Simulation summary

orthorhombic MgZnF₄ (Cmmm) by PBEsol+D3(BJ) → atomic volume 11.1 Å³ per atom
trigonal Ga₂AlAs₃ (P3m1) by DFT (PBE) → electron effective mass 0.04 m_0
lonsdaleite Si by DFT (PBEsol) → atomic volume 20.0 Å³ per atom; vs measured: Si (Fd-3m): volume = 20.02 Å³/atom (298 K, diffraction)
GaAlBN3 (P3m1), at 4.5 GPa by DFT (PBE) → electron effective mass 0.38 m_0
FeSi-type RuSi (P2₁3), +1% biaxial strain in the (001) plane by PET-MAD-S 1.6 (machine-learned potential) → lowest zone-center optical phonon frequency (negative if imaginary) 135.4 cm^-1
cubic antiperovskite Ca₃NP by HSE06@PBE → theoretical minimum direct band gap 1.873 eV
rock-salt CsF (Fm-3m) by B3PW91 → theoretical minimum direct band gap 8.179 eV
rock-salt AgCl (Fm3̄m), -0.75% uniaxial strain along [110] by GFN1-xTB (tight binding) → electron effective mass 0.74 m_0; vs measured: unstrained AgCl (Fm-3m): electron mass = 0.302 m_e
half-Heusler MnNiSb (F-43m) by DFT (PBEsol) → DOS within ~0.2 eV of E_F 0.253 states/eV per atom, average Fermi velocity 7.871 10⁵ m/s, spin polarization near the Fermi level 95.79 %, maximum atom-resolved spin moment 3.578 Bohr magnetons; vs measured: ordered moment = 3.85 μB (half-Heusler, for Mn, spin moment only, XMCD sum rules)
rhombohedral ZnBi₂SiO₆ (R3) by DFT (PBE) → theoretical minimum direct band gap 2.967 eV
orthorhombic Ir₃CuAl₁₂ (Pmm2), at 10 GPa by DFT (PBE) → DOS within ~0.4 eV of E_F 0.247 states/eV per atom
tetragonal B₂AsSb (P4̄m2) by PET-OMat-S (machine-learned potential) → lowest zone-center optical phonon frequency (negative if imaginary) 155.5 cm^-1
trigonal Fe₅NiTe₆ (P3̄m1) by DFT-LDA (remark: doubtful: it relaxed to a cell whose proportions differ from the given one's by over 8%) → magnetic moment per atom 0.02 μB/atom
orthorhombic TiMo₂CrB₄ (Amm2), +2% biaxial strain in the (100) plane by DFT (PBE) → DOS within ~0.2 eV of E_F 0.541 states/eV per atom, spin polarization near the Fermi level 11.33 %, maximum atom-resolved spin moment 0.601 Bohr magnetons, energy difference ΔE with respect to the unstrained lattice 13.82 meV atom⁻¹, mean in-plane normal stress in the tension-positive convention 10.85 GPa
Cu2MgSiS4 (P-3m1) by DFT (PBE) → atomic volume 19.3 Å³ per atom; vs measured: Cu2MgSiS4 (Pmn21): volume = 18.83 Å³/atom (293 K, diffraction)
hexagonal Pd₆Ge₂Si (P6̄), +1.5% biaxial strain in the (0001) plane, other dimensions held by DFT (PBEsol) → DOS within ~0.2 eV of E_F 0.218 states/eV per atom